Simulation summary

- dicalcium ruthenate (Cmce), [010] axis strained uniaxially by -1.5%: GGA-PBEsol volume per atom 12.1 Å3/atom; vs measured: unstrained Ca2RuO4 (Pbca): volume 12.69 Å³/atom (diffraction)
- Hf2SrBaO6 (Fm-3m): GGA-PBEsol GH 109.0 GPa, aggregate Young's modulus Y (VRH) 270.8 GPa, elastic constant C11 361.7 GPa, elastic constant C12 81.86 GPa, elastic constant C44 92.15 GPa
- ZrHf2SSe5 (P3m1), (0001) in-plane biaxial strain of +1.6%, no out-of-plane cell relaxation: PBE+D3(BJ) ⟨dNN⟩ 2.659 Å, minimum distance from S to its nearest neighbors 2.569 Å, largest S–ligand distance in the first coordination shell 2.569 Å
- AlCrTiC (P-3m1), P3m1-type order, 17% pairs of dissimilar atoms: DFT-LDA (remark: doubtful: it includes the strain energy of another functional's geometry) E_form -0.48 eV/atom
- ordered ZnS0.5Se0.5 (P3m1), (0001) in-plane biaxial strain of +1.5%, no out-of-plane cell relaxation: RPBE strain energy 4.011 meV atom⁻¹, avg. in-plane stress (+ = tension) 1.894 GPa
- cesium manganese iodide (P63/mmc): HSE magnetization M 0.00 μB per atom
- CaBaC2O6 (R-3m): GGA-PBEsol elastic constant C13 43.40 GPa, elastic constant C33 76.15 GPa, elastic constant C44 9.77 GPa, Voigt-Reuss-Hill Poisson ratio ν_VRH 0.357, longitudinal wave velocity of the polycrystalline aggregate 5.108 km/s, aggregate shear-wave velocity VS 2.408 km/s
- VFeBa2O6 (Pmm2), ε = -2.4% along [100], all other strain components zero: DFT-LDA magnetization M 0.37 μB per atom